## LaVO4 [P4/nbm], at 3 GPa
r²SCAN results
calculated density: 5.370 g/cm3
avg. NN distance rNN: 1.851 Å
mean distance between the lanthanum site and the 8 closest atoms: 2.504 Å

## rhombohedral PbBrI [R-3m], P = 1 GPa
HSE06+D3 results
average volume per atom: 37.7 Å^3/atom

## V2CGe MAX phase, strained +2.25% in shear between [1-100] and [11-20]
r2SCAN+SOC results
density of electronic states g(E) within roughly 0.2 eV on either side of the Fermi level: 0.601 states/eV per atom
E_strain: 1.683 meV per atom
shear stress τ: 2.039 GPa

## tetragonal NbCu3 [P4/mmm]
SG4 results
lowest optical-branch frequency at the BZ center (negative for an imaginary mode): 132.8 cm-1

## rhombohedral Ca2MgZn3 [R-3m]
PET-MAD-S 1.6 (machine-learned potential) results
ΔHf: -0.23 eV per atom

## hexagonal RhAl3 [P6_3/mmc]
HSE06 results
c33: 327.2 GPa
c44: 57.72 GPa
Poisson's ratio (Voigt–Reuss–Hill average): 0.311
longitudinal wave velocity of the polycrystalline aggregate: 6.832 km s⁻¹
transverse wave speed cT in a polycrystalline solid: 3.581 km s⁻¹
Debye temperature from elastic wave velocities: 482.6 K

## Au2SnSb [R-3m], -0.75% biaxial strain in the (11-20) plane
rMS-RPBEl results
average volume per atom: 22.7 Å^3/atom

## HfPtSSe3 [P3m1], +4.5% biaxial strain in the (0001) plane, other dimensions held
rVV10 results
lowest optical-branch frequency at the BZ center (negative for an imaginary mode): 17.91 cm-1

## trigonal In2Al2NAs3 [P3m1]
r²SCAN results
average volume per atom: 22.2 Å^3/atom

## cinnabar-type mercury monoxide
BLYP+D3(BJ) results
lowest optical-branch frequency at the BZ center (negative for an imaginary mode): 37.53 cm-1

## 3R-moly disulfide, +1.5% strain applied along the [11-20] axis
SevenNet-0+D3(BJ) (machine-learned potential) results
remark: without LO-TO splitting
highest phonon wavenumber at q = 0 (without LO–TO splitting): 420 cm-1
experiment: unstrained MoS2 (P63/mmc): highest zone-centre phonon 470 cm⁻¹ (300 K, infrared reflectivity)

## tetragonal Rb2AsF5 [I4mm], with the lattice vectors of Cs2AsF5
HSE06 results
theoretical direct band gap: 6.200 eV